1. Mg4TiN4 (space group P-1, triclinic), (10-1)-oriented surface: r2SCAN ionization energy 4.19 eV
2. brownmillerite-type Ca2Al2O5: r2SCAN lattice thermal conductivity along a at 300 K by the Boltzmann equation in r2SCAN 4.62 W/(m K), lattice thermal conductivity along b at 300 K by the Boltzmann equation in r2SCAN 5.38 W/(m K), lattice thermal conductivity along c at 300 K by the Boltzmann equation in r2SCAN 6.20 W/(m K), free path beyond which half of the heat is carried at 300 K by the Boltzmann equation in r2SCAN 32.1 nm, mean lattice thermal conductivity with one isotope of each element at 300 K by the Boltzmann equation in r2SCAN 5.41 W/(m K), share of the heat-carrying phonons' scattering that is by four-phonon collisions at 300 K by the Boltzmann equation in r2SCAN 11.1 %
3. MgZn2-type TmRu2: isotropic Eliashberg theory in PBEsol superconducting temperature by isotropic Eliashberg theory 6.2 K
4. Sr4Al6O12Te (space group I-43m, cubic): r2SCAN electronic permittivity by r2SCAN 2.92
5. TaNb3Te8 (space group P-3m1), no spin: vdW-DF3-opt2 density 7.74 g/cm³, states at Fermi level 0.696 per eV per atom
6. Rb5AgI4 (space group I4/mmm, tetragonal): perturbation theory (r²SCAN) electronic permittivity, as AMSET was given it 3.1
7. Cu2Ga2TeSe3 (space group C2, monoclinic): AMSET without the carriers' screening of phonons (r²SCAN's bands fitted to HSE06's, with spin-orbit coupling) mobility of holes at 900 K by AMSET 24 cm²/(V s), peak power factor with holes at 900 K by AMSET 30.3 μW/(cm K²), Seebeck coefficient with 10¹⁹ holes per cm³ at 900 K by AMSET 468 μV/K, peak figure of merit with holes at 900 K for an assumed lattice 1.28, mobility of holes at 900 K by AMSET along the second-best axis 23 cm²/(V s), rate at which polar phonons scatter holes in the pure crystal at 900 K 89.1 per ps
8. La2GdO3 (space group P-3m1): r²SCAN, with independent particles film's extinction coefficient k at 365 nm 1.12, film's refractive index n at 365 nm 1.19
9. W2Mo3Si3 (space group Ibam, orthorhombic): r2SCAN energy of formation -0.30 eV/atom
10. Pb2P2Se6 (space group P21/c, monoclinic), temperature: 900, bands: hse06, carriers: electrons, doping: 19: r²SCAN's bands fitted to HSE06's (with spin-orbit coupling) band gap of the bands used, in HSE06 with spin-orbit coupling 2.04 eV
11. zinc-blende CdS (space group F-43m): r²SCAN with spin-orbit coupling valley splitting of the valence edge in r2SCAN 0.000 meV
12. ordoñezite (ZnSb2O6): an optimally tuned hybrid with spin-orbit coupling theoretical band gap 3.60 eV; vs measured: band gap 3.35 eV (powder, UV-vis diffuse reflectance)
13. Zr6RuO (space group R-3, rhombohedral): r2SCAN energy of formation -0.69 eV/atom
14. Sr2La2O5 (space group C2/c, monoclinic), temperature: 600, bands: hse06, carriers: electrons, doping: 19: r²SCAN's bands fitted to HSE06's (with spin-orbit coupling) band gap of the bands used, in HSE06 with spin-orbit coupling 4.51 eV
15. InSbSe (space group C2/m): r²SCAN+rVV10 density 5.75 g/cm³, energy above competing phases 124 meV/atom, cohesive energy 3.03 eV/atom
16. Ba3BiN (space group P63/mmc, hexagonal): r²SCAN+rVV10 density 6.30 g/cm³, energy above competing phases -150 meV/atom, cohesive energy 3.89 eV/atom
17. Zr3SnO8 (space group Fmm2, orthorhombic), (102)-oriented surface: r²SCAN+rVV10 surface energy 1.46 J/m2
18. Lu2O2(O2) (space group C2/m): r2SCAN lattice thermal conductivity in its best direction at 300 K by the Boltzmann equation in r2SCAN 22.57 W/(m K), rise in the lattice thermal conductivity in r2SCAN at 300 K with one isotope of each element 0.04 %
19. Li3TbTe3 (space group R-3): r2SCAN (remark: without LO-TO splitting) top optical phonon 338 cm-1
20. M'-TmTaO4: r²SCAN+rVV10 density 9.74 g/cm³, energy above competing phases -74 meV/atom
21. Fe2Co3 (space group I4/mmm, tetragonal), (107)-oriented surface: r2SCAN work function 4.61 eV
22. AgMgInS3 (space group Cm): r²SCAN+rVV10 energy of formation -0.90 eV/atom
23. Ni2Mn3O8 (space group C2/m, monoclinic): r²SCAN+U with the gap of HSE06, with independent particles film's extinction coefficient k at 248 nm 1.45, film's refractive index n at 248 nm 2.91
24. Ca2(O2)F2 (space group C2/m): evGW0 from r²SCAN least direct gap by evGW0 8.55 eV
25. LaY3Se4 (space group R-3m): r²SCAN+rVV10 volume 24.7 Å³/atom
26. CrIrO4 (space group I41md, tetragonal): r2SCAN (remark: the magnetic order is undecided) largest atomic moment 2.01 μB, magnetisation 0.21 T, size of the spin polarisation at Fermi level 1 %, lead of parallel spins over the best other order 2 meV per magnetic atom
27. Cu2CdSiTe2Se2 (space group Fmm2, orthorhombic): r²SCAN+rVV10 shear modulus 24 GPa, Young's modulus 64 GPa
28. AgNiF5 (space group C2/c, monoclinic): r²SCAN+U free path beyond which half of the heat is carried at 300 K by the Boltzmann equation in r2SCAN+U 7.3 nm, share of the heat-carrying phonons' scattering that is by four-phonon collisions at 300 K by the Boltzmann equation in r2SCAN+U 25.6 %
29. Sc4O4SeS2 (space group Pc, monoclinic): r2SCAN lattice thermal conductivity along a at 300 K by the Boltzmann equation in r2SCAN 2.08 W/(m K), lattice thermal conductivity along b at 300 K by the Boltzmann equation in r2SCAN 7.23 W/(m K), lattice thermal conductivity along c at 300 K by the Boltzmann equation in r2SCAN 4.39 W/(m K), free path beyond which half of the heat is carried at 300 K by the Boltzmann equation in r2SCAN 11.1 nm, mean lattice thermal conductivity with one isotope of each element at 300 K by the Boltzmann equation in r2SCAN 4.52 W/(m K), share of the heat-carrying phonons' scattering that is by four-phonon collisions at 300 K by the Boltzmann equation in r2SCAN 6.9 %
30. Ba2VCl6 (space group P21/c, monoclinic): Boltzmann equation in the hybrid HSE06 (remark: without scattering by spins) ratio of the best direction's lattice thermal conductivity to the worst's at 300 K by the Boltzmann equation in HSE06 1.33, lattice thermal conductivity in its worst direction at 300 K by the Boltzmann equation in HSE06 0.65 W/(m K), mean lattice thermal conductivity in HSE06 at 300 K 0.79 W/(m K)
31. K2Sn2S3 (space group I213, cubic): r²SCAN+rVV10 net moment 0.00 μB/atom
32. Ca3Ga2N4 (space group C2/c, monoclinic): fully quasi-harmonic phonons in HSE06 (with r²SCAN's k-mesh correction) mean linear thermal expansion at 300 K in the full quasi-harmonic approximation by HSE06 10.5 10⁻⁶/K